First-principles data

D019 Ti3Al by DFT-PBE → bulk modulus B0 115 GPa; vs experiment: bulk modulus 113 GPa
h-WO3 [#191] by DFT-r2SCAN → bulk modulus B0 194 GPa; vs experiment: WO3 (P21/c): bulk modulus 27 GPa
KPd2P2 [#139], non-spin-polarized by DFT-r2SCAN → bulk modulus B0 35 GPa
Tl3ThF7 [#63] by r2SCAN+rVV10 → bulk modulus B0 50 GPa
Mg3Ru [#221] by DFT-r2SCAN → bulk modulus B0 70 GPa
NaYHg2S4 [#12] by DFT-r2SCAN → bulk modulus B0 28 GPa
BaMo3Se3 [#176] by DFT-r2SCAN → bulk modulus B0 60 GPa
Au3BO3 [#167] by DFT-r2SCAN → bulk modulus B0 89 GPa
B2O3 [#176] by r2SCAN+rVV10 → bulk modulus B0 38 GPa; vs experiment: B2O3 (amorphous): bulk modulus 13 GPa (adiabatic)
AuOCl [#148] by r2SCAN+rVV10 → bulk modulus B0 59 GPa
CaGdZr3N5 [#160] by DFT-r2SCAN → bulk modulus B0 203 GPa
GdSnGe [#63] by DFT-r2SCAN → bulk modulus B0 68 GPa
Ag2RhSnSe4 [#10] by DFT-r2SCAN → bulk modulus B0 74 GPa
NaLaGe [P-62m] by DFT-r2SCAN → bulk modulus B0 47 GPa
Pr5Pt3Au [#193] by DFT-r2SCAN → bulk modulus B0 73 GPa
TiVO4 [#26] by r2SCAN+U → bulk modulus B0 89 GPa